DFT results

* Pb3Ge5Se2Te6 (Cm), uniaxial [100] strain of +0.5%: HSE06 hybrid DFT calculated direct band gap 0.809 eV
* alpha-Mg2V2O7: r2SCANh calculated direct band gap 4.543 eV
* CaAt2 (P-3m1), +3% biaxial strain in the (0001) plane: HSE06+D3 calculated direct band gap 3.665 eV, direction-averaged hole mass m_h (harmonic mean) 0.597 m_0, E_strained − E_unstrained 6.960 meV/atom, average in-plane stress (σ_xx + σ_yy)/2 (tensile > 0) 0.816 GPa
* ordered Ba0.5Sr0.5PbSe2 (P2/m): WC calculated direct band gap 1.361 eV
* rhombohedral double perovskite Ba2BiTaO6, uniaxial [11-20] strain of -2.4%: GW (G0W0 from PBE) (remark: doubtful: the cells may differ in a second way, such as a distortion that only some of them made, so their differences needn't come from the stated change) calculated direct band gap 3.349 eV; vs measured: Ba2BiTaO6 (R-3): band gap = 3.2 eV (film, 40 nm, optical absorption)
* MgPb3S4 (C2/m), (001)-plane biaxial strain: +1%: GGA-PBEsol calculated direct band gap 1.067 eV
* C5F2BrI2N (P2_1/c), constrained to the C5H2BrI2N lattice: DD-PBE0+SOC calculated direct band gap 4.358 eV
* TePCl (P3m1): DFT-LDA calculated direct band gap 0.926 eV
* C10H4F3NO2S (P2_1/c), P = 6 GPa: DD-r2SCANH calculated direct band gap 4.779 eV
* MgZrCoIn (F-43m), constrained to the MgZrIrIn lattice: rev-vdW-DF2+SOC calculated direct band gap 0.853 eV
* ordered In0.5Ga0.5S0.25Se0.75 (Pm): HSE06+D3 calculated direct band gap 1.598 eV, direction-averaged hole mass m_h (harmonic mean) 0.380 m_0
* C4H20Cl6Ir2O6 (P-1), uniaxial [100] strain of +1.5%: HSE12 calculated direct band gap 4.307 eV
* Na2HgSnCl6 (R3): WC calculated direct band gap 2.333 eV
* Ba3Sc2Bi4 (C2/m), (100)-plane biaxial strain: -1.5%: HSE06 hybrid DFT calculated direct band gap 0.997 eV
* SrB2O3F2 (P31m): DD-RSH-CAM calculated direct band gap 11.66 eV
* C4H9Cl2F3O3PSeSb (P2_1/c), constrained to the C4H9Cl2F3O3PSSb lattice: HISS+SOC calculated direct band gap 4.960 eV, direction-averaged hole mass m_h (harmonic mean) 3.054 m_0
* Cu2SiS2Te (Imm2): evGW@r2SCAN calculated direct band gap 1.603 eV
* SnCdSe2 (P3m1): B1WC calculated direct band gap 1.431 eV
* Rh2O3(II)-type Ga2O3: PBE0 calculated direct band gap 5.143 eV; vs measured: Ga2O3 (β, C2/m): smallest direct gap = 4.9 eV (ARPES)
* Pb2SnS2Te (P3m1): LC-ωPBE calculated direct band gap 4.255 eV
* Ge2SnS2Te (P-3m1): r2SCANh calculated direct band gap 0.341 eV
* MgAgAlTe3 (Cm): M05-2X calculated direct band gap 4.036 eV
* C12H12S4 (P2_1/c), P = 2 GPa: r2SCAN+D3(BJ)-ATM (remark: doubtful: the cell isn't fully relaxed) calculated direct band gap 1.368 eV
* CO2 (Pa-3): evGW0@PBEsol calculated direct band gap 11.09 eV
* C2H6Br5SeTa (Cmc2_1), (100) plane strained biaxially by +1.6%, remaining dimensions unchanged: DD-r2SCANH calculated direct band gap 4.136 eV
* AlS2 (P-1): HSE06+D3 calculated direct band gap 2.576 eV, modulus of rigidity (Hill average) 11.18 GPa, Young's modulus (Voigt–Reuss–Hill average) 27.70 GPa, Poisson's ratio from the Hill-averaged bulk and shear moduli 0.239
* ordered Ca2NBr0.5I0.5 (R-3m): r2SCAN+rVV10 calculated direct band gap 2.746 eV
* RbPbP (P6_3mc): GW (G0W0 from PBE) (remark: doubtful: the step to a band edge, which was taken from another method's bands, may not hold here) calculated direct band gap 0.758 eV
* CaZrSiGeO7 (P1), (001) plane strained biaxially by -2.4%, remaining dimensions unchanged: HSEsol calculated direct band gap 6.564 eV
* KTl2TaSe4 (I-42m), constrained to the RbTl2TaSe4 lattice: GGA-PBEsol calculated direct band gap 2.119 eV
* ordered PbSn3Se3.5S0.5 (Cm), (010)-plane biaxial strain: -2%: HSE06 hybrid DFT calculated direct band gap 1.009 eV
* ordered InSe0.75S0.25 (P3m1): rev-vdW-DF2 calculated direct band gap 0.246 eV